Computed values

| Compound | Space group | Case | lab value | Method | Remark | Calculated Eg^dir [eV] |
|---|---|---|---|---|---|---|
| ordered Cd0.2Hg0.4Zn0.4Te | #44 | +0.75% uniaxial strain along [100] | - | r²SCAN | - | 0.476 |
| BiLiI4 | #12 | - | - | GGA-PBE | - | 2.029 |
| Al2TeSe | R3m | - | - | LDA | - | 1.089 |
| K2TaNbO6 | Fm-3m | - | - | GGA-PBEsol | - | 1.766 |
| Ge | - | at 3 GPa | - | r²SCAN | - | 0.387 |
| GeSi2N4 | #6 | - | - | WC | - | 3.626 |
| In8Te2Se3S3 | Pm | +1% biaxial strain in the (001) plane | - | PBE+D3(BJ) | - | 0.273 |
| TlCsAs2F12 | #2 | -2.4% biaxial strain in the (001) plane | - | GGA-PBE | - | 4.914 |
| cubic SrHfO3 | Pm-3m | - | SrHfO3 (Pnma): band gap = 6.1 eV (film, spectroscopic ellipsometry) | r²SCAN | - | 4.668 |
| ordered Ga0.5Al0.5P0.5Sb0.5 | #25 | +2% biaxial strain in the (010) plane, other dimensions held | - | PW91 | doubtful: the gap is so narrow that the bands may be crossed or inverted | 0.205 |
| rhombohedral MoS2 | - | +1.2% uniaxial strain along [11-20] | - | HSE06@PBE | - | 2.212 |
| BAlN2 | P3m1 | - | - | HSE06@PBE | - | 6.508 |